Calculated properties

compound  space group  system  theory  remark  atomic volume [Å³/atom]  measured
Pt5Ag3  Amm2, No. 38  (001) in-plane biaxial strain of -1%  EAM (force field)  -  15.2  -
Co6GaAl5  Cmmm, No. 65  (001) in-plane biaxial strain of +0.5%  PBEsol  -  11.3  -
Zn2Si  Fm-3m, No. 225  -  r2SCAN  -  16.6  -
SrCaF4  P4/mmm  -  PET-OMAD-S (machine-learned potential)  -  14.6  -
Ba2SrScO6  Fm-3m, No. 225  under 6 GPa  OFR2  -  15.5  -
W2Mo  Cmcm, No. 63  -  EAM (force field)  -  15.9  -
Ta3PdPt2  P4/mmm, No. 123  -  r2SCAN  -  16.1  -
Ti2FeF9  P-3m1, No. 164  -  r2SCAN  doubtful  14.8  -
Mg2LuBiO6  R3, No. 146  -  MACE-MPA-0 (machine-learned potential)  -  12.4  -
CaRhInSn  Cmc21, No. 36  under 2 GPa  r2SCAN+SOC  -  21.6  -
FeCoB2  Amm2  -  PBEsol  -  7.6  -
cubic ZrN  -  -  LDA  -  11.6  volume = 11.99 Å³/atom (diffraction)
Hf2PtGe  P21/m  +1.5% biaxial strain in the (001) plane  PBEsol  -  18.7  -
PdCu8  I4/mmm  -1.2% uniaxial strain along [001]  r2SCAN  -  11.9  -
TiMoCo8Al2  P3m1, No. 156  -  PBEsol  -  11.5  -
zinc-blende SiGe  -  uniaxial [001] strain of +1%  LDA  -  21.0  -
ZnCdAs8  P-1, No. 2  -  PBEsol  -  22.6  -
RuCo5  Cmmm, No. 65  -  PET-OMat-S (machine-learned potential)  -  11.4  -
Ni4In3Sn3  P3m1, No. 156  -  PBEsol  -  18.3  -
Ag2AlGaSe4  I-4, No. 82  -  r2SCAN  -  24.7  -
HfAl2F8  C2/m, No. 12  (010) in-plane biaxial strain of -2%  HSE06  -  13.1  -
CaZn2Si2  I4/mmm, No. 139  -  PBEsol  -  17.6  -
Cs2NaNbOCl5  I4mm  -  SevenNet-0 (machine-learned potential)  -  28.6  -
Ti5Co4Pt  P4/mmm, No. 123  -  EAM (force field)  doubtful: it relaxed to a cell whose proportions differ from the given one's by over 8%  14.6  -